Simulation summary

Ba2YAu5S6 [C2/m] by DFT-HSE06 → calculated band-gap energy 1.42 eV
rhombohedral BSiPN4 [No. 146], (10-10) biaxial strain, ε = +3% by DFT-HSE06 → calculated min. direct gap 5.808 eV
W2Ni [Cmmm], on the lattice of W2Mo by DFT-HSE06 → mean density of states in a window of roughly ±0.2 eV centred on E_F 0.589 states/eV per atom
W3Cr5 [P4/mmm], on the lattice of V3Cr5 by mBEEF → mean density of states in a window of roughly ±0.2 eV centred on E_F 0.526 states/eV per atom
orthorhombic Hf3MoCN3 [No. 38] by HISS+SOC → calculated band-gap energy 0.00 eV
orthorhombic ZrSbSe [No. 71] by DFT-HSE06 → wavenumber of the lowest-lying optical phonon at the Brillouin zone centre (negative if imaginary) 72.74 cm-1
monoclinic BiSb3O8 [No. 5], (001) biaxial strain, ε = +1% by DFT-HSE06 → calculated min. direct gap 3.790 eV
tetragonal YZrZn2 [No. 123] by DFT-PBEsol → bulk modulus B 88 GPa
tetragonal Ta2Rh [No. 140] by DFT-HSE06 → mean density of states in a window of roughly ±0.2 eV centred on E_F 0.601 states/eV per atom
orthorhombic TiNbGe [No. 25] by WC (remark: doubtful: it includes the strain energy of another functional's geometry) → formation energy from the elements -0.55 eV/atom
triclinic ZnCd3SSe2Te [No. 1] by PET-OMat-S (machine-learned potential) → formation energy from the elements -0.59 eV/atom
rhombohedral MgSnCu3Ag [No. 160] by optB86b-vdW → mean density of states in a window of roughly ±0.2 eV centred on E_F 0.162 states/eV per atom
tetragonal YInN2 [No. 141] by PET-OMAD-S+D3(BJ) (machine-learned potential) → elastic stiffness constant C44 106.0 GPa, ν (Hill average) 0.254, longitudinal wave velocity of the polycrystalline aggregate 6.441 km/s, speed of sound (shear waves, polycrystal) 3.697 km/s, elastic-constant Debye temperature T_D 517.5 K
rhombohedral LaSc3O6 [No. 146] by SevenNet-0 (machine-learned potential) → formation energy from the elements -3.53 eV/atom
HgTl2PbCl4 [C2/m], -3% biaxial strain in the (100) plane, other dimensions held by TASK → calculated band-gap energy 2.99 eV
trigonal Cu3AlNi2 [No. 156] by PET-OMat-S (machine-learned potential) (remark: without LO-TO splitting) → ω_max(Γ) 356 cm-1
Nb2Ru [P-3m1] by DFT-HSE06 → elastic stiffness constant C33 352.7 GPa, elastic stiffness constant C44 136.3 GPa, ν (Hill average) 0.305, longitudinal wave velocity of the polycrystalline aggregate 6.241 km/s, speed of sound (shear waves, polycrystal) 3.307 km/s, elastic-constant Debye temperature T_D 435.5 K
orthorhombic HfW2TiO8 [No. 44], cell parameters taken from HfZr2TiO8 by DFT-r2SCAN → net magnetic moment μ 0.17 μB/atom
tetragonal Ag2HgSiSe4 [No. 121] by SG4 (remark: without LO-TO splitting) → ω_max(Γ) 401 cm-1
orthorhombic lanthanum aluminate (LaAlO3) [No. 74] by DFT-PBEsol → V/N 10.8 Å^3/atom; vs experimental value: LaAlO3 (Pm-3m): volume = 11.08 Å³/atom (diffraction)
tetragonal In2GaAl2As5 [No. 119] by DFT-PBEsol → direction-averaged hole mass m_h (harmonic mean) 0.094 m₀, modulus of rigidity (Hill average) 33.92 GPa, polycrystalline Young's modulus (Hill) 86.58 GPa, elastic stiffness constant C11 116.9 GPa, elastic stiffness constant C12 27.52 GPa
monoclinic AuTlBr4 [No. 12] by SCAN → calculated min. direct gap 1.169 eV
cubic triiron silicide (Fe3Si) [No. 225], uniaxial strain ∥ [001]: -0.8% by HISS (remark: doubtful) → V/N 12.3 Å^3/atom; vs experimental value: unstrained Fe3Si (Fm-3m): volume = 11.34 Å³/atom (diffraction)
trigonal Hf6N2O [No. 162] by DFT-PBEsol → mean density of states in a window of roughly ±0.2 eV centred on E_F 0.672 states/eV per atom, modulus of rigidity (Hill average) 110.6 GPa, polycrystalline Young's modulus (Hill) 278.1 GPa, elastic stiffness constant C11 343.2 GPa, elastic stiffness constant C12 111.5 GPa, elastic stiffness constant C13 116.0 GPa
tetragonal MgHgSn2P4 [No. 82], uniaxial strain ∥ [001]: +1.6% by vdW-DF-cx → E_strained − E_unstrained 0.951 meV/atom, σ_uniaxial (tensile > 0) 0.775 GPa
rhombohedral B3GaAlSb5 [No. 160] by AM05 → mean density of states in a window of roughly ±0.2 eV centred on E_F 0.077 states/eV per atom
Ta3NbW2Ru2 [Pmm2] by r²SCAN+rVV10 → mean density of states in a window of roughly ±0.2 eV centred on E_F 0.364 states/eV per atom
triclinic Mg4HfGe3O12 [No. 2] by GW (G0W0@HSE06) → calculated band-gap energy 6.16 eV
Ge3P4 [P-43m], on the lattice of Si3P4 by DFT-HSE06 → calculated band-gap energy 0.46 eV
tetragonal silver chloride (AgCl) [No. 136] by DFT-PBEsol (remark: doubtful) → average high-frequency dielectric constant 3.996, directionally averaged long-wavelength refractive index 1.999; vs experimental value: AgCl (Fm-3m): electronic permittivity = 4 (table mostly at 300 K), refractive index = 2
monoclinic La4NiPt3Si4 [No. 5] by DFT-r2SCAN → V/N 21.8 Å^3/atom
tetragonal Sr4Sb2O [No. 107], uniaxial strain ∥ [001]: +2% by DFT-HSE06 → calculated band-gap energy 1.57 eV